{"formula": "monoclinic germanium(IV) sulfate", "sg": "No. 15", "xc": "r2SCAN+rVV10", "magnetic moment [μB/atom]": 0.0}
{"formula": "Zr5AlSb3", "sg": "P63/mcm", "xc": "DFT-r2SCAN", "magnetic moment [μB/atom]": 0.0}
{"formula": "rhombohedral ordered CdSe0.5S0.5", "sg": "No. 160", "xc": "DFT-r2SCAN", "magnetic moment [μB/atom]": 0.0}
{"formula": "rhombohedral cuprous ferrite", "xc": "r2SCANh", "remark": "the magnetic order is undecided", "magnetic moment [μB/atom]": 0.0, "expt.": "saturation moment per atom = 1.25 μB (delafossite, rhombohedral, powder, in a saturating field, 8 K, pulsed-field magnetization)"}
{"formula": "rutile manganese(II) fluoride", "sg": "No. 136", "xc": "r2SCAN+U", "magnetic moment [μB/atom]": 0.0}
{"formula": "CuBe2GaSe4", "sg": "I-4", "xc": "DFT-r2SCAN", "magnetic moment [μB/atom]": 0.0}
{"formula": "Tm5S7", "sg": "C2/m", "xc": "r2SCAN+rVV10", "remark": "4f moments left out", "magnetic moment [μB/atom]": 0.0}
{"formula": "orthorhombic PdCuO2", "sg": "No. 47", "xc": "DFT-r2SCAN", "magnetic moment [μB/atom]": 0.0}
{"formula": "orthorhombic nitrous oxide", "sg": "No. 62", "xc": "r2SCAN+rVV10", "magnetic moment [μB/atom]": 0.0}
{"formula": "trigonal Ba3Mg3TeO14P2", "sg": "No. 150", "xc": "DFT-HSE06", "magnetic moment [μB/atom]": 0.0}
{"formula": "orthorhombic GaY3O6", "sg": "No. 36", "xc": "PBE0", "magnetic moment [μB/atom]": 0.0}
{"formula": "B2 AgY", "xc": "DFT-r2SCAN", "magnetic moment [μB/atom]": 0.0}
{"formula": "cubic calcium metagermanate perovskite", "xc": "DFT-r2SCAN", "magnetic moment [μB/atom]": 0.0}
{"formula": "GaSiO3", "sg": "P-31m", "xc": "r2SCANh", "magnetic moment [μB/atom]": 0.0}
{"formula": "orthorhombic In2IrSr", "sg": "No. 63", "xc": "DFT-r2SCAN", "magnetic moment [μB/atom]": 0.0}
{"formula": "triclinic WFeMn2O6", "sg": "No. 1", "xc": "r2SCAN+U", "magnetic moment [μB/atom]": 0.0}
{"formula": "PbBPO5", "sg": "P3121", "xc": "DFT-r2SCAN", "magnetic moment [μB/atom]": 0.0}
{"formula": "orthorhombic Zr3O", "sg": "No. 65", "xc": "DFT-r2SCAN", "magnetic moment [μB/atom]": 0.0}
{"formula": "rhombohedral Ho4SeS2", "sg": "No. 166", "xc": "DFT-r2SCAN", "remark": "4f moments left out", "magnetic moment [μB/atom]": 0.0}
{"formula": "B2 RhY", "sg": "No. 221", "xc": "DFT-r2SCAN", "magnetic moment [μB/atom]": 0.0}
{"formula": "monoclinic germanium ditelluride", "sg": "No. 14", "xc": "rev-vdW-DF2", "magnetic moment [μB/atom]": 0.0}
{"formula": "orthorhombic LaTlF4", "sg": "No. 62", "xc": "DFT-HSE06", "magnetic moment [μB/atom]": 0.0}
{"formula": "PuNi3-type Ir3Y", "xc": "DFT-r2SCAN", "magnetic moment [μB/atom]": 0.0}
{"formula": "monoclinic ordered HfSe1.5S1.5", "sg": "No. 6", "xc": "r2SCAN+D4", "magnetic moment [μB/atom]": 0.0}